Simulation summary

CuO2 (Pbca) was studied in r2SCAN+U, where its shear modulus of elasticity equals 56 GPa and its Young's modulus (Y) equals 145 GPa.
Within DFT-PBEsol, V11Mn8Al5 (C2/m) is found to have a shear modulus of elasticity of 79 GPa and a Young's modulus (Y) of 208 GPa.
IrV$_6$Si (Pm$\bar{3}$) was studied in DFT-r2SCAN, where its shear modulus of elasticity equals 112 GPa and its Young's modulus (Y) equals 289 GPa.
Within DFT-PBEsol, ZnCo$_2$Fe (Fm$\bar{3}$m) is found to have a shear modulus of elasticity of 81 GPa and a Young's modulus (Y) of 214 GPa.
VAl$_2$Si$_2$O$_8$ (P$\bar{3}$) was studied in r2SCAN+U, where its shear modulus of elasticity equals 59 GPa and its Young's modulus (Y) equals 154 GPa.
PtRhCo$_6$ (Fm$\bar{3}$m) was studied in DFT-r2SCAN, where its shear modulus of elasticity equals 103 GPa and its Young's modulus (Y) equals 266 GPa.
FeMn$_2$V$_3$ (P$\bar{3}$m1) was studied in DFT-PBEsol, where its shear modulus of elasticity equals 115 GPa and its Young's modulus (Y) equals 301 GPa.
FeIn2Te4 (P-3m1) was studied in r2SCAN+rVV10, where its shear modulus of elasticity equals 14 GPa and its Young's modulus (Y) equals 36 GPa.
Within DFT-r2SCAN, InPtIrSb (Pmn2$_1$) is found to have a shear modulus of elasticity of 49 GPa and a Young's modulus (Y) of 132 GPa.
Within r2SCAN+D4, Bi$_2$PoTeS (P2$_1$/m) is found to have a shear modulus of elasticity of 17 GPa and a Young's modulus (Y) of 43 GPa.
Within DFT-r2SCAN, BaGeAs2 (I-42d) is found to have a shear modulus of elasticity of 20 GPa and a Young's modulus (Y) of 53 GPa.
MnCoBi$_2$O$_6$ (C2/c) was studied in r2SCAN+U, where its shear modulus of elasticity equals 64 GPa and its Young's modulus (Y) equals 165 GPa.
Cu3O4 (P21/c) was studied in r2SCAN+U, where its shear modulus of elasticity equals 54 GPa and its Young's modulus (Y) equals 137 GPa.
Within r2SCAN+rVV10, Fr5Sr3PtBi3 (Pmn21) is found to have a shear modulus of elasticity of 9 GPa and a Young's modulus (Y) of 22 GPa.
InHg$_4$AsSe$_4$ (R3m) was studied in r2SCAN+rVV10, where its shear modulus of elasticity equals 12 GPa and its Young's modulus (Y) equals 35 GPa.
Experimentally, BN (F-43m) has a shear modulus of 405 GPa (cubic (c-BN)) and a Young's modulus of 909 GPa (single crystal). Within DFT-r2SCAN, boron nitride (BN) (F$\bar{4}$3m) is found to have a shear modulus of elasticity of 402 GPa and a Young's modulus (Y) of 897 GPa.